| Crystal | Symmetry | System | Functional | Remark | Calculated largest Eg near the Fermi energy [eV] | Calculated energy separation between the highest filled and lowest empty states [eV] | measured |
|---|---|---|---|---|---|---|---|
| SrLaAgSe3 | C2/m | Y substituting for La, 1 in 6 | PBEsol | - | 0.791 | 0.791 | - |
| Cs4SSe | R-3m | Te substituting for S, 1 in 4 | HSE06 | - | 2.644 | 2.644 | - |
| CdTlAsBr6 | P312, #149 | - | HSE06 | - | 3.074 | 3.074 | - |
| Sn3ZrS5Se3 | P3m1, #156 | - | LDA | - | 0.711 | 0.711 | - |
| MgY2S4 | Cmc21 | neutral Y vacancy (6-fold site), 28-atom cell | LDA | - | 1.231 | 0.000 | undoped MgY2S4 (monoclinic): band gap 2.38 eV |
| barium zirconate | I4/mcm, #140 | - | evGW@r2SCAN | - | 4.838 | 4.838 | BaZrO3 (cubic perovskite, Pm-3m): band gap 5.3 eV |
| Lu2CaPo4 | P2/m, #10 | neutral Lu vacancy (VLu) (site 2 of 2), 28 atoms per supercell | HSE06 | - | 1.056 | 0.000 | - |
| aluminum vanadate | F-43m, #216 | substitutional S on the O site (S_O), on 1 of 16 sublattice sites | GW (G₀W₀@r2SCAN) | - | 5.546 | 5.546 | - |
| AuRb5O2Po | P4/mmm, #123 | - | HSE06 | - | 2.226 | 2.226 | - |
| orthorhombic perovskite scandium aluminate | - | substitutional P on the Al site (PAl), on 1 of 8 sublattice sites | HSE06 | - | 3.706 | 3.706 | - |
| WAlO4 | C2/m | Zn substituting for Al, 25% Zn | HSE06 | - | 0.923 | 0.000 | - |
| scheelite-type calcium molybdate | - | substitutional Lu on the Ca site (LuCa), doped with 12.5% lutetium | PBEsol | doubtful: the moment doesn't fit the electron count, so bands are partly filled on this k-mesh | 3.198 | 0.000 | undoped CaMoO4 (tetragonal scheelite, I41/a): band gap 4.5 eV (single crystal, optical absorption) |